First-principles data

ZrRuN$_{2}$ [P4/mmm, no. 123] by MACE-MPA-0 (machine-learned potential) -> second-order elastic constant C$_{44}$ 44.18 GPa, isotropic Poisson ratio (VRH) 0.382, polycrystalline longitudinal sound velocity 6.720 km s⁻¹, shear sound speed (polycrystalline) 2.933 km s⁻¹, Debye temperature from elastic constants 442.0 K
Fe$_{3}$Ni$_{4}$ [C2/m, no. 12], -3% biaxial strain in the (100) plane, other dimensions held by GGA-PBE -> magnetic moment per atom 1.45 μB per atom
Sc$_{2}$Se$_{2}$Te [I-4m2, no. 119] by RPBE (remark: doubtful: the cell is unstable against strain in DFT) -> G$_{Hill}$ 15.42 GPa, Young's modulus E in the Hill approximation 41.74 GPa, second-order elastic constant C$_{11}$ 66.81 GPa, second-order elastic constant C$_{12}$ 30.80 GPa, second-order elastic constant C$_{13}$ 36.33 GPa, second-order elastic constant C$_{33}$ 94.44 GPa
WMo$_{3}$S$_{6}$Se$_{2}$ [P-6m2, no. 187], +1.5% uniaxial strain along [11-20] by GFN1-xTB (tight binding) -> directional harmonic mean hole mass ⟨1/m$_{h}$*⟩⁻¹ 1.167 m_e, strain-induced change in total energy 1.800 meV per atom, axial stress under uniaxial loading (tensile positive) 2.087 GPa
tetragonal Pb₂HfNbO₆ [P4/mmm, #123], ordered, space group P4/mmm, 67% unlike pairs by revTPSS (remark: doubtful: it includes the strain energy of another functional's geometry) -> E − E(Fm-3m ordering) -1.244 meV per atom
FeCo$_{7}$ [Fmmm, no. 69], -3% biaxial strain in the (010) plane by GGA-PBE -> longest Fe–X distance (X = first-shell neighbor) 2.513 Å, out-of-plane strain normal to (010) 3.666 %
D022 VPd$_{3}$ [I4/mmm, no. 139] by GGA-PBEsol -> magnetic moment per atom 0.08 μB per atom
Cu$_{2}$ScGaO$_{4}$ [Imm2, no. 44] by r²SCAN -> mass density 5.326 g/cm3, mean nearest-neighbor separation 1.891 Å, a 3.103 Å, unit-cell parameter b 22.86 Å, c-axis lattice parameter 5.377 Å, average of the 6 shortest interatomic distances from the Sc site 2.108 Å
SnSi$_{5}$C$_{6}$ [P3m1, no. 156], -4.5% biaxial strain in the (0001) plane by GGA-PBE -> strain-induced change in total energy 80.61 meV per atom, average in-plane stress (tensile positive) -27.25 GPa
ZnIn$_{2}$Se$_{4}$ [C2, no. 5] by GGA-PBEsol -> a 8.033 Å, unit-cell parameter b 11.50 Å, c-axis lattice parameter 5.682 Å, mass density 5.466 g/cm3, mean nearest-neighbor separation 2.503 Å; vs experiment: ZnIn2Se4 (defect chalcopyrite, I-4): density = 5.44 g/cm³
In$_{2}$GeSiO$_{7}$ [Cm, no. 8] by GGA-PBE -> average electron effective mass 0.29 m_e
AuAg2Bi2 [Cmce] by r²SCAN -> a 10.83 Å, unit-cell parameter b 8.748 Å, c-axis lattice parameter 4.972 Å, mass density 11.71 g/cm3, mean nearest-neighbor separation 2.928 Å, shortest bond length from Ag to its first coordination sphere 2.863 Å
CuPt$_{7}$ [Fm-3m, no. 225] by PET-OMat-S (machine-learned potential) -> mean atomic volume 15.2 Å^3/atom; vs experiment: volume = 14.77 Å³/atom (diffraction)
HfTiSn$_{3}$S$_{5}$Se$_{5}$ [P3m1, no. 156] by PBE+D3(BJ) (remark: doubtful: the gap is so narrow that the bands may be crossed or inverted) -> theoretical band-gap energy 0.08 eV
Ru$_{2}$Pt [P-62m, no. 189] by GGA-PBEsol -> DOS within ~0.2 eV of E$_{F}$ 1.135 states/eV per atom, intraband plasma frequency ω$_{p}$ (isotropic average) 5.612 eV, intraband plasma frequency ω$_{p}$ (E ∥ ab) 5.325 eV, ħω_p,c 6.146 eV, (ρλ)_avg over directions 6.306 10⁻¹⁶ Ω m², ρλ figure of merit for basal-plane transport 7.697 10⁻¹⁶ Ω m²
Mo2S3Se [P-3m1] by GFN1-xTB (tight binding) (remark: doubtful: it relaxed to a cell whose proportions differ from the given one's by over 8%) -> mean atomic volume 18.5 Å^3/atom